Calculated properties

ScNi2 (Fd-3m); vdW-DF2; average volume per atom: 15 Å^3/atom; vs measured: volume = 13.72 Å³/atom (diffraction)
Tl2O3 (Ia-3); SCAN; average volume per atom: 15 Å^3/atom; vs measured: volume = 14.61 Å³/atom (diffraction)
B1 MgS; HSE06+D3; average volume per atom: 17 Å^3/atom; vs measured: volume = 17.61 Å³/atom (diffraction)
AlB2-type YB₂; PBE0; average volume per atom: 12 Å^3/atom; vs measured: volume = 12.12 Å³/atom (diffraction)
monoclinic CrCl₃; rev-vdW-DF2; average volume per atom: 22 Å^3/atom; vs measured: CrCl3 (P3212): volume = 22.60 Å³/atom (diffraction)
spinel-type K₂ZnC₄N₄; rev-vdW-DF2; average volume per atom: 22 Å^3/atom; vs measured: volume = 22.41 Å³/atom (diffraction)
TaTl₃S₄ (I-43m); BEEF-vdW; average volume per atom: 31 Å^3/atom; vs measured: volume = 28.20 Å³/atom (diffraction)
tetragonal PtS; OFR2; average volume per atom: 18 Å^3/atom; vs measured: volume = 18.36 Å³/atom (diffraction)
hexagonal close-packed Tb; optB86b-vdW; average volume per atom: 31 Å^3/atom; vs measured: volume = 32.13 Å³/atom (diffraction)
D023 Al₃Zr; r2SCANh; average volume per atom: 17 Å^3/atom; vs measured: volume = 17.26 Å³/atom (diffraction)
skutterudite IrAs₃; rVV10; average volume per atom: 20 Å^3/atom; vs measured: volume = 18.97 Å³/atom (diffraction)
alpha-MnS (Fm-3m); PBE0; average volume per atom: 18 Å^3/atom; vs measured: volume = 17.82 Å³/atom (diffraction)
orthorhombic GeS2 (Fdd2); r²SCAN; average volume per atom: 27 Å^3/atom; vs measured: volume = 24.82 Å³/atom (diffraction)
monoclinic Cu₂GeS₃; revTPSS; average volume per atom: 18 Å^3/atom
BiKSe₂ (R-3m); r2SCAN0; average volume per atom: 30 Å^3/atom; vs measured: volume = 30.22 Å³/atom (298 K, diffraction)
Ni3S4 (Fd-3m); BLYP; average volume per atom: 16 Å^3/atom; vs measured: volume = 15.10 Å³/atom (diffraction)